* monoclinic potassium sodium niobate [#8]: MACE-MPA-0 (machine-learned potential) (remark: doubtful) shear modulus (Hill average) 51.64 GPa, Young's modulus (Hill average) 127.7 GPa, Poisson's ratio (Hill average) 0.236, longitudinal speed of sound in a polycrystal 5.945 km/s, transverse speed of sound in a polycrystal 3.495 km/s, elastic Debye temperature 484.3 K [measured: K0.5Na0.5NbO3 (alloy, Amm2): Young's modulus = 102 GPa (298 K, poled ceramic, constant field); KNaNb2O6 (alloy, Amm2): shear modulus = 45.47 GPa (98% dense, resonant ultrasound spectroscopy), Debye temperature = 513.1 K (from elastic constants, ultrasonic interferometry at 2.7-10.8 GPa)]
* In3GaN3Sb [P3m1], on the lattice of In3AlN3Sb: HSEsol computed band gap 0.0 eV
* cubic NaSrPbNbO6 [#216]: DFT-HSE06 volume 14 Å³ per atom
* monoclinic Zr2Co2Cu [#15]: DFT-r2SCAN density of states within about 0.2 eV of the Fermi level 0.923 states/eV per atom